First-principles data

orthorhombic AlCsSeTe [Fmmm], +3% uniaxial strain along [010]
functional: optB88-vdW
electron effective mass m*: 0.42 mₑ

IrSi [P213], +1% uniaxial strain along [001]
functional: r²SCAN
cell volume per atom: 13.4 A^3/atom
measured: unstrained IrSi (Pnma): volume = 13.99 Å³/atom (diffraction)